Computed values

PBEsol gives the Pt-Cu-Al compound PtCu4Al2 [R3m] (uniaxial [0001] strain of +1.6%) a cell length a of 2.692 Å, a c-axis length of 44.35 Å, a density of 9.005 g/cm3, an average nearest-neighbour interatomic distance of 2.557 Å, a minimum first-shell coordination distance d_min of Pt of 2.654 Å and a maximum distance from Pt to its first-shell neighbors of 2.692 Å.
PET-OMAD-S (machine-learned potential) gives a free-standing 2D crystal of Sn2SSe (+2.4% uniaxial strain along the shortest lattice vector, other dimensions fixed) (remark: without LO-TO splitting) a highest-frequency Γ mode without LO–TO splitting of 270 cm^-1.
LDA predicts that a free-standing 2D crystal of boron nitride (both in-plane lattice constants changed by +0.75%) has an energy relative to the unstrained structure of 3.478 meV atom⁻¹ and a mean normal membrane stress (tension positive) of 2.685 N/m.
PET-OMAD-S (machine-learned potential) gives the Pt-Zn-Al-Sn compound Pt3Zn3AlSn [Amm2] an incompressibility of 142 GPa.
rSCAN predicts that Li2TaNbO6 [C2] (+1% uniaxial strain along [001]) has a m_e* of 2.06 m_e.
HSE06 predicts that cassiterite (tin(IV) oxide) (under biaxial strain of +1.5% in the (110) plane) has a calculated band gap E_g of 2.12 eV. As measured, unstrained SnO2 (P42/mnm) has a band gap of 3.6 eV (300 K, optical).
PBEsol predicts that TiRu3O8 (titanium ruthenium oxide) [P2/m] (under biaxial strain of -3% in the (001) plane) has a cell volume per atom of 10.2 Å3/atom.
PBE predicts that Co4SnP (cobalt tin phosphide) [P-6m2] has a DOS near E_F (about ±0.2 eV) of 1.022 states/eV per atom, an electron spin polarization in an energy window around E_F of -13.39 % and a maximum local spin moment of 0.598 Bohr magnetons.
PBEsol gives BeZnSe2 (beryllium zinc selenide) [P3m1] (remark: without LO-TO splitting) a highest-frequency Γ mode without LO–TO splitting of 507 cm^-1.
PBEsol predicts that Al3PAsSb [P3m1] (under biaxial strain of -3% in the (0001) plane) has a cell volume per atom of 22.9 Å3/atom.
SevenNet-l3i5 (machine-learned potential) predicts that cadmium germanium nitride [P-6m2] (remark: doubtful: it includes the strain energy of another functional's geometry) has a heat of formation of 0.99 eV per atom.
rev-vdW-DF2 gives ScInAsCl [R3m] (at 4 GPa) a cell length a of 3.841 Å, a c-axis length of 24.13 Å, a density of 4.365 g/cm3, an average nearest-neighbour interatomic distance of 2.572 Å, a minimum first-shell coordination distance d_min of As of 2.583 Å and a maximum distance from As to its first-shell neighbors of 2.583 Å.
PBE gives SnSi6C7 [R3m] (at 2 GPa) a cell volume per atom of 11.2 Å3/atom.
MACE-MPA-0 (machine-learned potential) gives the Pd-Cu-Sn compound PdCuSn2 [P3m1] an incompressibility of 81 GPa.
PBE predicts that marcasite-type iron diselenide (uniaxial [001] strain of -1.5%) (remark: doubtful; without LO-TO splitting) has a highest-frequency Γ mode without LO–TO splitting of 318 cm^-1.
PBE predicts that CaWO4 [I41/a] (-3% biaxial strain in the (001) plane) has a cell volume per atom of 13.0 Å3/atom. Experimentally, unstrained CaWO4 (I41/a) has a volume of 13.03 Å³/atom (diffraction).
revPBE gives YPb2Ge2 [P-3m1] a cell volume per atom of 29.8 Å3/atom.
r2SCAN gives a sheet of Sb4Se5S (+1.6% uniaxial strain in its plane, at right angles to a shortest lattice vector, other dimensions held) a conduction band minimum below the vacuum level of 4.60 eV.
PBEsol gives NbTi3Si4 [Pmmm] (+2.4% biaxial strain in the (001) plane) a cell volume per atom of 14.8 Å3/atom.
PBEsol gives SnSiS4 [I-4] (lattice parameters set to SnGeS4 values) an average nearest-neighbour interatomic distance of 2.188 Å and a mean bond length between the Si site and its 4 nearest neighbours of 2.139 Å.
MACE-MPA-0 (machine-learned potential) predicts that Ca3ZnO4 (calcium zinc oxide) [P-6m2] (remark: without LO-TO splitting) has a highest-frequency Γ mode without LO–TO splitting of 522 cm^-1.
LDA predicts that RuPdNi2Ge4 (ruthenium palladium nickel germanide) [Pm] has a mean bond length between the Ru site and its 10 nearest neighbours of 2.643 Å.
PET-OMAD-S (machine-learned potential) predicts that NbWO4 [Cmmm] has a cell volume per atom of 11.3 Å3/atom.
PBEsol gives Ni3PdGe2Si2 [Pm] (uniaxial [100] strain of -2%) a DOS near E_F (about ±0.2 eV) of 0.307 states/eV per atom.
r2SCAN predicts that ZrGa2-type Al2Ti (under biaxial strain of -3.6% in the (001) plane) has a cell volume per atom of 15.0 Å3/atom. Measurements on unstrained Al2Ti (Cmmm) find a volume of 16.09 Å³/atom (diffraction).
PBE0@PBE predicts that In3AlO6 (indium aluminum oxide) [R3] ([1-100], [0001] shear strain component = +1.8%) has a calculated band gap E_g of 3.77 eV.
vdW-DF-cx gives In2Ga3Al3N8 (indium gallium aluminum nitride) [Pm] (under biaxial strain of +1% in the (100) plane) a calculated smallest direct gap of 1.404 eV.
rev-vdW-DF2 predicts that TaMoPt2Se8 (tantalum molybdenum platinum selenide) [P-6m2] (uniaxial [1-100] strain of +1.6%) has a cell volume per atom of 21.4 Å3/atom.
HSE06 predicts that aluminum orthotantalate [P-4m2] has a calculated band gap E_g of 4.55 eV.
PBEsol predicts that CSi3O8 [C2] has a cell volume per atom of 11.8 Å3/atom.
PBE predicts that K3As5O9 [P31m] has a density of 2.880 g/cm3, an average nearest-neighbour interatomic distance of 1.930 Å, a cell length a of 8.506 Å, a c-axis length of 5.850 Å and a mean bond length between the K site and its 7 nearest neighbours of 3.062 Å.
PBEsol predicts that Pt2NCl [P4_2] (under biaxial strain of +1.5% in the (001) plane) has a DOS near E_F (about ±0.4 eV) of 0.627 states/eV per atom.